First-principles data

DFT-r2SCAN predicts that monoclinic LiAg3Ir2O6 (C2/m, #12) has a log moment slope with log volume of -0.13 and a hydrostatic bulk modulus of 99.1 GPa.
DFT-r2SCAN predicts that tetragonal Ni4IrPd3 (I4/mmm, #139) has a log moment slope with log volume of 0.84 and a hydrostatic bulk modulus of 205 GPa.
DFT-r2SCAN predicts that hexagonal Hf3Co2RhGa3 (P-62m, #189) has a log moment slope with log volume of 3.03 and a hydrostatic bulk modulus of 154 GPa.
DFT-r2SCAN predicts that VRuPt2 (P4/mmm) has a log moment slope with log volume of 4.75 and a hydrostatic bulk modulus of 265 GPa.
DFT-r2SCAN predicts that hexagonal Ti6InAl (P-6m2, #187) has a log moment slope with log volume of 5.69 and a hydrostatic bulk modulus of 111 GPa.
DFT-r2SCAN gives tetragonal TiCo2Pd (P4/mmm, #123) a log moment slope with log volume of 1.43 and a hydrostatic bulk modulus of 175 GPa.
r²SCAN+rVV10 gives tetragonal CeSb (P4/mmm, #123) a log moment slope with log volume of 0.51 and a hydrostatic bulk modulus of 60.5 GPa. When CeSb (Fm-3m) is measured, the bulk modulus is 71.5 GPa (powder, high-pressure X-ray diffraction).
DFT-r2SCAN gives tetragonal MnNi6Al (P4/mmm, #123) a log moment slope with log volume of 0.74 and a hydrostatic bulk modulus of 192 GPa.
DFT-r2SCAN gives MgZrCo4 (F-43m) a log moment slope with log volume of 1.36 and a hydrostatic bulk modulus of 142 GPa.
DFT-r2SCAN predicts that tetragonal Ca2MnRh3Ge4 (P-4m2, #115) has a log moment slope with log volume of 0.64 and a hydrostatic bulk modulus of 108 GPa.
r²SCAN+U predicts that trigonal Ba2Zn2Ga2Cr7Sn2O22 (P-3m1, #164) has a log moment slope with log volume of 0.16 and a hydrostatic bulk modulus of 146 GPa.
DFT-r2SCAN predicts that La2CoGa (P21/m) has a log moment slope with log volume of 1.88 and a hydrostatic bulk modulus of 42.5 GPa.